First-principles data

Task: estimate the LDA result for AlGaNP (space group P1) (+2.25% uniaxial strain along [100]).
Answer: average volume per atom 15.1 Å³/atom

Q: What does HSE06 give for Pb6HfO8 (space group Fm-3m)?
A: The frequency of the lowest Γ-point optical mode (negative values denote imaginary frequencies) is -241.3 cm^-1.

Q: What does SG4 give for Pb₃Sn₃S₂Se₄ (space group P3̄m1) (+2.25% uniaxial deformation along [11̄00], cell otherwise fixed)?
A: The energy difference ΔE with respect to the unstrained lattice is 3.729 meV/atom and the axial stress under uniaxial loading (tensile positive) is 2.032 GPa.

Q: What does PBEsol give for BaCaV₂Ni₂Sb₄ (space group C222)?
A: The enthalpy of mixing ΔH_mix from the I4̄m2 end members BaVNiSb₂ and CaVNiSb₂ is 15.71 meV/atom, the Hill-averaged Poisson ratio is 0.346, the v_L (polycrystal) is 3.610 km/s, the polycrystalline transverse sound velocity is 1.750 km/s and the Debye temperature from elastic constants is 207.0 K.

Q: What does PET-OMat-S (machine-learned potential) give for La2PtGa (space group P4/mmm)?
A: The elastic stiffness constant C44 is 16.84 GPa, the Hill-averaged Poisson ratio is 0.353, the v_L (polycrystal) is 3.199 km/s, the polycrystalline transverse sound velocity is 1.525 km/s and the Debye temperature from elastic constants is 172.6 K.

Task: estimate the r2SCAN result for 3R delafossite YCuO₂ (-1% strain applied along the [112̄0] axis).
Answer: frequency of the lowest Γ-point optical mode (negative values denote imaginary frequencies) 126.7 cm^-1, mean high-frequency relative permittivity 4.641 and orientationally averaged refractive index in the long-wavelength limit 2.154

Q: What does PET-OMat-S (machine-learned potential) give for Sc2Ag3 (space group I4/mmm)?
A: The ΔH_f is -0.28 eV/atom.

Task: estimate the SevenNet-l3i5 (machine-learned potential) result for VCrIr3Mn3 (space group P-6m2) (+1% uniaxial strain along [11-20]) (remark: without LO-TO splitting).
Answer: highest optical phonon frequency at Γ 321 cm^-1

Q: What does r2SCAN give for In₄AlN₅ (space group I4̄m2)?
A: The average volume per atom is 14.4 Å³/atom.

Q: What does vdW-DF3-opt2 give for KNbO₂ (space group R3m) (remark: doubtful)?
A: The electron effective mass m* is 0.73 m0.

Task: estimate the HSE06 result for CdSiAs₂ (space group P4̄m2) (remark: doubtful).
Answer: calculated bandgap 0.29 eV
Measurements on CdSiAs2 (chalcopyrite, I-42d) find a band gap of 1.55 eV (298 K, direct).

Q: What does HSE06 give for B1 ZnSe?
A: The average volume per atom is 18.9 Å³/atom.
Measurements on ZnSe (F-43m) find a volume of 22.76 Å³/atom (diffraction).